| Formula | Symmetry | System | Method | Remark | Result | experimental value |
|---|---|---|---|---|---|---|
| spinel cadmium indium oxide | - | neutral Cd vacancy (V_Cd), 28-atom simulation cell, with respect to the elemental phases | PBE+D3(BJ) | - | defect formation energy 5.8 eV | - |
| potarite (PdHg) | P4/mmm | - | LDA | - | V/N 17 Å^3/atom | volume 16.91 Å³/atom (diffraction) |
| Ge2 Se1 Sn1 Te2 | Cm | (010)-oriented surface, 4.2 Å thick film | PW91 | - | electron affinity χ 3.9 eV | - |
| ordered Ga0.8Al0.2P | Imm2 | - | r2SCAN | - | V/N 20 Å^3/atom | - |
| Al4 Ga1 In1 N12 Sc6 | P-1 | - | PBE | - | electron band mass 0.43 m_e | - |
| Ag1 Au3 In1 | P3m1 | (11-20)-oriented surface, 6.9 Å thick film | r2SCAN | - | electronic density of states near the Fermi level (within about 0.2 eV) 0.381 states/eV per atom | - |
| 6H-carborundum | P63mc | Ga at the Si position (Ga_Si) (site 1 of 3), 16.7% Ga substitution | PBE | - | lattice constant a 3.107 Å; unit-cell edge length c 15.56 Å | - |
| Ga3Al2As5 | Imm2 | (100) surface, 6.1 Å film | PBE0@PBE | - | electron affinity χ 4.3 eV | - |
| Ga2 Pt2 Sc1 Ta1 | Pmc21 | neutral Ga on the Sc site (Ga_Sc), 24-atom simulation cell, with respect to the elemental phases | PET-OMAD-S (machine-learned potential) | - | defect formation energy 2.4 eV | - |
| As3 Ga1 In2 | P3m1 | (11-20)-oriented surface, 4.2 Å thick film | PBEsol | - | E_vac − E_VBM 5.2 eV | - |
| Ca1 Cr4 Mg1 O8 | F-43m | - | PBEsol | not the ground state | mh* (harmonic average over directions) 3.849 m_e; highest spin magnetic moment among all atomic sites 2.840 Bohr magnetons; mixing energy relative to MgCr2O4 and CaCr2O4 in the Fd-3m structure 13.18 meV/atom | - |
| Cr3Ir | Pm-3n | Ru substituting for Ir, 12.5% Ru | PBEsol | - | electronic density of states near the Fermi level (within about 0.4 eV) 1.353 states/eV per atom | - |